Simulation summary

Compound & Symmetry & Functional & Result & experimental value \\
\hline
orthorhombic Au2BaSiS4 & I222 & HSE06 & electronic permittivity 5.61; refractive index 2.37; birefringence 0.178; reflectance below the gap 0.165; electronic polarisability 27.7 Å³ per formula unit & - \\
orthorhombic ZrP2S6 & Fdd2 & HSE06 & electronic permittivity 4.67; refractive index 2.16; birefringence 0.374; reflectance below the gap 0.135; electronic polarisability 31.3 Å³ per formula unit & - \\
rhombohedral RhPdCo2O6 & R3 & HSE06 & electronic permittivity 10.7; refractive index 3.27; birefringence 0.227; reflectance below the gap 0.282; electronic polarisability 18.2 Å³ per formula unit & - \\
orthorhombic WYN3 & Pmc2_1 & r2SCAN & electronic permittivity 8.17; ionic permittivity 14.9; refractive index 2.86; birefringence 0.251; reflectance below the gap 0.232; electronic polarisability 10.9 Å³ per formula unit & - \\
Ba3YRhO6 & R-3c & HSE06 & electronic permittivity 4.36; refractive index 2.09; birefringence 0.119; reflectance below the gap 0.124; electronic polarisability 22.3 Å³ per formula unit & - \\
rhombohedral GaInMg3O6 & R3m & r2SCAN & electronic permittivity 3.33; ionic permittivity 5.11; refractive index 1.82; birefringence 0.053; reflectance below the gap 0.085; electronic polarisability 13.5 Å³ per formula unit & - \\
MnGaTaO6 & P42nm & HSE06 & electronic permittivity 5.59; refractive index 2.36; birefringence 0.151; reflectance below the gap 0.164; electronic polarisability 13.4 Å³ per formula unit & - \\
monoclinic LaCN2Cl & P2_1/m & HSE06 & electronic permittivity 4.20; refractive index 2.05; birefringence 0.390; reflectance below the gap 0.119; electronic polarisability 9.91 Å³ per formula unit & - \\
wurtzite ZnS & P63mc & r2SCAN & electronic permittivity 5.38; ionic permittivity 3.02; refractive index 2.32; birefringence 0.023; reflectance below the gap 0.158; electronic polarisability 5.55 Å³ per formula unit & ZnS (phase not stated): electronic permittivity = 5.14 (298 K), refractive index = 2.37 (single value); ZnS (wurtzite, P63mc): size of the birefringence = 0.02 \\
Zn2MnF6 & R3 & HSE06 & electronic permittivity 2.20; refractive index 1.48; birefringence 0.011; reflectance below the gap 0.038; electronic polarisability 7.94 Å³ per formula unit & - \\
KNdS2 & R-3m & HSE06 & electronic permittivity 4.42; refractive index 2.10; birefringence 0.258; reflectance below the gap 0.126; electronic polarisability 13.9 Å³ per formula unit & - \\
monoclinic NiSb2F8 & C2/c & HSE06 & electronic permittivity 2.29; refractive index 1.51; birefringence 0.022; reflectance below the gap 0.042; electronic polarisability 13.6 Å³ per formula unit & - \\
orthorhombic PdGeS & Pca2_1 & r2SCAN & electronic permittivity 22.0; ionic permittivity 7.21; refractive index 4.69; birefringence 0.310; reflectance below the gap 0.420; electronic polarisability 10.8 Å³ per formula unit & - \\
sulvanite-type TaCu3Te4 & - & r²SCAN and r²SCAN+rVV10 & electronic permittivity 8.86; ionic permittivity 0.32; refractive index 2.98; birefringence 0.000; reflectance below the gap 0.247; electronic polarisability 35.5 Å³ per formula unit & - \\
MgGa2Se4 & R-3m & HSE06 & electronic permittivity 6.12; refractive index 2.47; birefringence 0.087; reflectance below the gap 0.180; electronic polarisability 25.3 Å³ per formula unit & MgGa2Se4 (I-4): size of the birefringence = 0.048 (at 546 nm, polarizing microscope with Berek compensator) \\
triclinic PbSbF7 & P-1 & r²SCAN and r²SCAN+rVV10 & electronic permittivity 2.65; ionic permittivity 16.5; refractive index 1.63; birefringence 0.023; reflectance below the gap 0.057; electronic polarisability 10.3 Å³ per formula unit & - \\